DFT results

Q: What does r²SCAN and r²SCAN+rVV10 give for PbSb2Te4 (R-3m)?
A: The high-frequency relative permittivity is 31.4, the ionic dielectric constant is 125, the real part of the refractive index is 5.60, the optical birefringence is 0.946, the sub-bandgap reflectance is 0.486 and the electronic dipole polarizability is 50.5 Å³ per formula unit.

Q: What does HSE06 + spin-orbit coupling give for conduction-band electrons in Ag2F6Se (C2/m)?
A: The highest power factor normalised by the relaxation time at room temperature is 15 ×10¹⁰ W/(m K² s), the highest power factor normalised by the relaxation time at 600 K is 36 ×10¹⁰ W/(m K² s) and the highest power factor normalised by the relaxation time at 900 K is 48 ×10¹⁰ W/(m K² s).

Q: What does r²SCAN give for barium superoxide (P2_1/c)?
A: The NN O–O separation is 1.32 Å and the distance between the nearest barium and oxygen atoms is 2.73 Å.

In experiments on Tl2CrO4 (C2/m), the volume is 17.84 Å³/atom (292 K, diffraction).
Q: What does r²SCAN give for thallium chromate (C2/m)?
A: The cell volume per atom is 18 Å³/atom.